TiMoAl6 (space group P4/mmm), -1.2% biaxial strain in the (001) plane / EAM (force field) (remark: doubtful: it relaxed to a cell whose proportions differ from the given one's by over 8%) / V/N: 17 Å3/atom
quartz-type GeO$_{2}$ / GGA-PBEsol / V/N: 14 Å3/atom; vs expt.: volume = 13.53 Å³/atom (diffraction)
orthorhombic MoS$_{8}$W$_{3}$ (space group #25), under biaxial strain of -2.4% in the (010) plane / PBE+D3(BJ) / V/N: 17 Å3/atom
orthorhombic AgAu$_{4}$In$_{2}$Sn (space group #25) / PET-OMat-S (machine-learned potential) / V/N: 21 Å3/atom
L10 AuCu (space group #123), under biaxial strain of -0.5% in the (001) plane / LDA / V/N: 14 Å3/atom; vs expt.: unstrained AuCu (P4/mmm): volume = 14.39 Å³/atom (diffraction)
tetragonal HfSe$_{2}$ (space group #141) / GGA-PBE / V/N: 27 Å3/atom
hexagonal CGe$_{5}$ (space group #189) / LDA / V/N: 18 Å3/atom
trigonal Al$_{2}$Cd (space group #164) / GGA-PBEsol / V/N: 18 Å3/atom
Ti2MnOs (space group Fm-3m), at 3 GPa / GGA-PBE / V/N: 14 Å3/atom
monoclinic Al$_{2}$N$_{6}$Sc$_{3}$Y (space group #8), under uniaxial strain of -1% in the [001] direction / GGA-PBE / V/N: 11 Å3/atom
tetragonal Co$_{4}$Ge$_{10}$Ni (space group #139) / SevenNet-l3i5 (machine-learned potential) / V/N: 15 Å3/atom
C15 V$_{2}$Zr (space group #227) / GGA-PBEsol / V/N: 16 Å3/atom; vs expt.: volume = 17.01 Å³/atom (diffraction)
trigonal MgSe$_{2}$Zn (space group #156), under biaxial strain of -1.6% in the (0001) plane / PBEsol+D3(BJ) / V/N: 24 Å3/atom
rhombohedral CdPbS$_{2}$ (space group #160) / PET-OMat-S (machine-learned potential) / V/N: 31 Å3/atom
fcc Ti / GGA-PBE / V/N: 17 Å3/atom; vs expt.: Ti (P63/mmc): volume = 17.64 Å³/atom (diffraction)
B2NP (space group P-6m2) / PET-MAD-S 1.6+D3(BJ) (machine-learned potential) / V/N: 13 Å3/atom
monoclinic Ag$_{2}$In$_{2}$Sn (space group #8), under biaxial strain of +2% in the (100) plane / GGA-PBE / V/N: 23 Å3/atom
monoclinic GeN$_{2}$OSi (space group #8) / GGA-PBEsol / V/N: 13 Å3/atom
triclinic As$_{2}$H$_{4}$O$_{8}$Sr (space group #2) / GGA-PBE / V/N: 12 Å3/atom
monoclinic C$_{4}$NbTa$_{3}$ (space group #12), under biaxial strain of +2% in the (001) plane / r²SCAN / V/N: 12 Å3/atom
tetragonal LiNaSc$_{2}$Te$_{4}$ (space group #123) / PET-OMAD-S (machine-learned potential) / V/N: 25 Å3/atom
hexagonal AlCd$_{2}$InO$_{5}$ (space group #194) / MACE-MPA-0 (machine-learned potential) / V/N: 14 Å3/atom
hexagonal Ge$_{2}$Ru$_{6}$Si (space group #174), under biaxial strain of +0.5% in the (0001) plane / GGA-PBEsol / V/N: 14 Å3/atom
Ni3Cu5 (space group Cm), +1.5% biaxial strain in the (001) plane / GGA-PBEsol / V/N: 11 Å3/atom